DFT results

Sr3GeBr2 (space group Immm, #71) was studied in r2SCAN meta-GGA, where its volume per atom equals 34.1 A^3/atom.

Ge3TeSe2 (space group P3m1, #156) was studied in G0W0 with spin-orbit coupling, where its computed energy gap equals 0.59 eV.

Within AFQMC on the volume (with the RPA's size correction), Ba2AgO2Cl (space group R-3m) is found to have an auxiliary-field QMC bulk modulus B of 43.3 GPa, an AFQMC atomic volume of 25.79 A^3/atom and a volume correction ΔV/V from AFQMC of 0.9 %.

Within r2SCAN+U, CuCr2O4 (space group I41/amd) is found to have a volume per atom of 10.2 A^3/atom. Experimentally, it has a volume of 10.13 Å³/atom (295 K, diffraction).

PbPr2Si2S8 (space group Cc, #9) was studied in r2SCAN meta-GGA (remark: 4f moments left out), where its magnetic moment equals 0.00 μB per atom.

Within r2SCAN+rVV10, K6CuSi2O8 (space group P-1, #2) is found to have a modulus of rigidity (G) of 22 GPa and a modulus of elasticity in tension of 56 GPa.

rocksalt chromium mononitride was studied in r2SCAN meta-GGA, where its B0 equals 268 GPa. Experiment gives it a bulk modulus of 257 GPa (powder, 300 K, synchrotron X-ray diffraction in a large-volume press).

Within r2SCAN+rVV10, the (11-20) Cd2ZnTe2Se surface (space group P3m1, #156) is found to have an ionisation energy of 5.63 eV.

LaCrAsO (space group P4/nmm, #129) was studied in r2SCAN meta-GGA, where its E_form equals -2.03 eV/atom.

Within the RPA on a reaction (on r2SCAN's orbitals), NaMgAs (space group P4/nmm, #129) is found to have an exothermicity of O2 uptake (RPA) of 9.52 eV per molecule.

the (010) pyroxene-type BiGaO3 surface was studied in r2SCAN meta-GGA, where its ionisation energy equals 4.89 eV.

Na2HgSe2 (space group I4/mmm, #139) was studied in HSE06 hybrid DFT, where its computed energy gap equals 1.96 eV.

the (10-10) Ti3Si surface (space group P63/mmc, #194) was studied in r2SCAN meta-GGA, where its surface energy σ equals 2.04 J/m2.

The (100) surface of SrPd4Si (space group Pnma) was studied in r2SCAN meta-GGA, where its surface energy σ equals 1.25 J/m2.

Within the RPA on formation and cohesion (on r2SCAN's orbitals), 2H Cu3Al martensite is found to have a RPA atomization energy per atom of 3.43 eV/atom and an E_f (RPA) of -0.179 eV/atom. In the lab, Cu3Al (phase not stated) shows a formation enthalpy of -16.8 kcal/mol (298 K).

Within derived from diffusion Monte Carlo on cohesion (with LDA's fixed nodes) and from the RPA on formation and cohesion (on r2SCAN's orbitals), (H3O)I (space group R3m, #160) is found to have an amount by which the random phase approximation underestimates the cohesive energy of 0.15 eV/atom.

sodium trititanate (space group P21/m, #11) was studied in r2SCAN meta-GGA, where its B0 equals 105 GPa.

Within r2SCAN meta-GGA, LiV2N3 (space group C2/m, #12) (remark: the magnetic order is undecided) is found to have a maximum atomic magnetic moment μ_max of 0.33 Bohr magnetons, a magnetization of 0.10 T and a magnitude of the spin polarisation of the Fermi-level density of states of 7 %.

The (100) surface of HfSn2O6 (space group P42/mnm) was studied in r2SCAN meta-GGA, where its surface energy σ equals 1.47 J/m2.

Within diffusion Monte Carlo on cohesion (with LDA's fixed nodes), Y4Al4O11 (space group P1, #1) is found to have a DMC cohesive energy of 6.81 eV/atom.

Within r2SCAN meta-GGA, Hf3Cu4 (space group I4/mmm) (remark: the magnetic order is undecided) is found to have a magnetic moment of 0.04 μB per atom.

Within r2SCAN meta-GGA, the (010) Ca2MoO5 surface (space group C2, #5) (remark: may be polar) is found to have a surface energy σ of 0.81 J/m2.

Within r2SCAN meta-GGA, lithium strontium orthosilicate (space group I-42m, #121) is found to have a B0 of 99 GPa.

the (103) antimony selenobromide surface (space group Pnma, #62) was studied in r2SCAN+rVV10, where its surface energy σ equals 0.26 J/m2.

Within r2SCAN+U, InV3O8 (space group P1, #1) is found to have a modulus of rigidity (G) of 45 GPa and a modulus of elasticity in tension of 123 GPa.

LiVSiO4 (space group Cmcm, #63) was studied in r2SCAN+U+rVV10, where its E_form equals -2.77 eV/atom.

Within r2SCAN meta-GGA, LaRhPdGe2 (space group P4/nmm) is found to have a D_calc of 8.63 g/cc, an energy above the convex hull of competing phases of 2 meV per atom, a cohesive energy Ec of 5.17 eV/atom and a total DOS at the Fermi energy of 0.40 per eV per atom.

Within HSE06 hybrid DFT, CsY2CuS4 (space group Cmcm, #63) is found to have a computed energy gap of 2.01 eV.

Within r2SCAN+U, NaGdCu2F8 (space group I422, #97) is found to have a volume per atom of 12.5 A^3/atom.

Within derived from VASP (r2SCAN) and from the RPA on formation and cohesion (on r2SCAN's orbitals), Pt8In (space group I4/mmm, #139) is found to have a discrepancy in energy of formation between the random-phase approximation and the exchange-correlation functional of 0.028 eV/atom.

the (11-3) monoclinic SrBiO3 surface was studied in r2SCAN meta-GGA, where its surface energy σ equals 0.71 J/m2.

Within r2SCAN+U, olivine-type CaMnGeO4 is found to have an E(trial's own order) − E(lowest order found, collinear or not) of 0.0 meV per magnetic atom, an energy gain of noncollinear order at fixed geometry of 0.0 meV per magnetic atom, a noncollinear stabilization energy relative to the most stable collinear configuration of 0.0 meV per magnetic atom, a noncoplanar stabilization energy relative to the most stable coplanar or collinear spin configuration of 0.0 meV per magnetic atom, an energy of the FM state above the lowest magnetic order (collinear or noncollinear) of 4 meV per magnetic atom and a magnetization allowing for noncollinear spins of 0.00 T.